First-principles data

Compound	Space group	System	Functional	Remark	Theoretical E_gap [eV]	observed
ordered Sc₀.₂₅Ga₀.₅Al₀.₂₅N	P3m1, No. 156	-4.5% biaxial strain in the (0001) plane, other dimensions held	DD-RSH-CAM	-	4.48	-
SrPdZn intermetallic	P6̄m2, No. 187	-	HSEsol	-	0.00	-
Y3Sc2InN6	C2/m	-	DFT (LDA)	-	0.55	-
ordered Mg₀.₈Hg₀.₂S	R3m, No. 160	-	hybrid DFT (HSE06)	-	2.31	-
In₄GaN₂Sb₃	R3m, No. 160	-	optB88-vdW	-	0.00	-
Pb₇STe₆	R3̄m, No. 166	-	hybrid DFT (HSE06)	-	1.06	-
NiCu2	P-3m1	+1.5% uniaxial strain along [11-20]	hybrid DFT (HSE06)	-	0.00	-
ordered Hf₀.₅Ti₀.₅SiO₄	C222, No. 21	-2.25% uniaxial strain along [010]	BLYP	-	2.45	-
barium sulfide BaS₃	P4̄2₁m, No. 113	on the lattice of BaSe3	r²SCAN+rVV10	-	1.61	BaS3 (P-421m): band gap = 2.51 eV (nanostructure, diffuse reflectance)
barium vanadium oxide Ba₂VO₄	I4/mmm, No. 139	+3% biaxial strain in the (100) plane	DFT (r2SCAN)	doubtful: the gap is so narrow that the bands may be crossed or inverted	0.12	-
TiZr₂S₂Se₄	C2/m, No. 12	+1.5% biaxial strain in the (010) plane	rVV10	doubtful: the gap is so narrow that the bands may be crossed or inverted	0.11	-
Zn₂SiO₄	I4̄2m, No. 121	at 3 GPa	hybrid DFT (HSE06)	-	4.70	Zn2SiO4 (willemite, R-3) at ambient pressure: band gap = 5.4 eV
yttrium indium copper oxide YIn₃Cu₄O₈	R3̄m, No. 166	-	DFT (r2SCAN)	-	1.15	-
ilmenite-type ZnTiO₃	R3̄, No. 148	+1.5% uniaxial strain along [0001]	DFT (LDA)	-	2.95	unstrained ZnTiO3 (R-3): band gap = 3.06 eV
CdAt₂	R3̄m, No. 166	-	DFT (LDA)	-	1.14	-
thallium cadmium rhodium chloride TlCdRhCl₆	P312, No. 149	+0.5% biaxial strain in the (10-10) plane	HISS+SOC	-	3.90	-
zinc scandium oxide ZnSc₂O	R3m, No. 160	-	hybrid DFT (HSE06)	-	0.00	-
Al₂Ga₂NAs₃	Cm, No. 8	-	PBE0	-	0.93	-
Zn₃Se₂Te	Imm2, No. 44	-	DFT (r2SCAN)	-	1.57	-
SnTe	Pnma	at 1 GPa	hybrid DFT (HSE06)	-	0.28	SnTe (phase not stated) at ambient pressure: band gap = 0.3 eV (4.2 K, direct, band order inverted at L)
CuCNTe	R3m, No. 160	-	DD-r²SCANH	-	2.76	-
CdHg2ZnTeS3	Amm2	+6.75% shear strain between [010] and [001]	DFT (LDA)	-	0.00	-
ordered Sc₀.₂₅Ga₀.₂₅Al₀.₅N	P4̄2m, No. 111	+0.5% biaxial strain in the (001) plane	hybrid DFT (HSE06)	-	4.27	-
Ac₃O₄Br	P4/mmm, No. 123	-	DFT (r2SCAN)	-	2.84	-
ordered Ba₂Se₀.₅S₂.₅	Cm, No. 8	-	hybrid DFT (HSE06)	-	2.64	-
Ca6SnS8	Fm-3m	-	hybrid DFT (HSE06)	-	2.22	-
ruthenium germanide RuGe₂	I4/mcm, No. 140	-	DFT (PBEsol)	-	0.00	-
Cs2Li4Br5Cl	I-42m	-	TM	-	4.95	-
Ag₂ZnSiO₄	Pc, No. 7	+1% uniaxial strain along [001]	hybrid DFT (HSE06)	-	2.23	-
Ga₄AlBN₂As₄	Cm, No. 8	-	HSEsol	-	0.00	-
HfTiSnS6	R3	-	Hartree-Fock	-	7.34	-
orthorhombic ZnGeN2	Pna21	+2% uniaxial strain along [100], other dimensions held	DFT (r2SCAN)	-	2.20	unstrained ZnGeN2 (orthorhombic, Pna21): band gap = 3.3 eV (direct)